{"formula": "WMo₂Se₂Te₄", "sg": "#156", "case": "(0001) biaxial strain, ε = -1%", "xc": "rVV10", "average volume per atom [Å³/atom]": 25}
{"formula": "LaCo2B2", "sg": "I4/mmm", "xc": "GGA-PBEsol", "average volume per atom [Å³/atom]": 13}
{"formula": "SnO2", "sg": "Ibam", "xc": "GGA-PBEsol", "average volume per atom [Å³/atom]": 17, "observed": "SnO2 (P42/mnm): volume = 11.92 Å³/atom (diffraction)"}
{"formula": "ScInS₂", "sg": "#166", "xc": "r²SCAN", "average volume per atom [Å³/atom]": 23}
{"formula": "In3TiRh4", "sg": "P4/mmm", "xc": "HSE06", "average volume per atom [Å³/atom]": 16}
{"formula": "V₄Cr", "sg": "#87", "xc": "GGA-PBEsol", "average volume per atom [Å³/atom]": 13}
{"formula": "Zn₃InAlS₆", "sg": "#146", "xc": "optB88-vdW", "average volume per atom [Å³/atom]": 22}
{"formula": "Sn₂NbTe₂", "sg": "#139", "xc": "vdW-DF2", "average volume per atom [Å³/atom]": 30}